crystal & symmetry & system & lab value & theory & computed band gap [eV] \\
\hline
ordered Al$_{0.5}$Ga$_{0.5}$N & P3m1 & - & - & PBE0 & 4.72 \\
titanium orthosilicate & Cmmm & - & - & HSE06 & 2.66 \\
LaLiSb$_{2}$ & P4/nmm & -2.25% isotropic strain within the (001) plane & - & rSCAN & 0.00 \\
YMg$_{2}$CAs & P4mm & at the lattice parameters of Mg$_{2}$YCP & - & PBEsol & 0.00 \\
orthorhombic zinc silicon nitride & - & -2% [001] uniaxial strain & - & PBE+D3 & 3.64 \\
germanium(IV) sulfide & - & 2D sheet & - & r2SCAN & 1.90 \\
Pt$_{2}$PdSi$_{3}$ & P4mm & - & - & LDA & 0.00 \\
ZrSeTe & - & 2D sheet & - & HSE06 & 0.97 \\
NiZr$_{6}$Te$_{2}$ & P-62m & +3.6% isotropic strain within the (0001) plane & - & PBEsol & 0.00 \\
In5GaP6 & P-4m2 & - & - & PBE & 0.52 \\
AlAuHf & F-43m & - & - & r2SCAN & 0.82 \\
antifluorite lithia & - & at p = 6 GPa & Li2O (Fm-3m) at ambient pressure: optical gap 6.6 eV (optical absorption) & GW (G0W0@PBEsol) & 7.53 \\
lanthanum gallate & I4/mcm & at the lattice parameters of LaAlO$_{3}$ & unstrained LaGaO3 (Pnma): band gap 4.4 eV & PBE & 3.64 \\
Mo4SSe7 & P3m1 & +1% biaxial strain in the (0001) plane, other dimensions held & - & HSE06@PBE & 1.03 \\
TiCrN$_{2}$ & P6$_{3}$/mmc & - & - & r2SCAN & 0.00 \\
fluorite PrO2 & Fm-3m & at 4 GPa & PrO2 (Fm-3m) at ambient pressure: optical gap 2.0 eV (from O 2p to Pr 4f states, at an unstated temperature, by diffuse reflectance) & HSE03 & 0.00 \\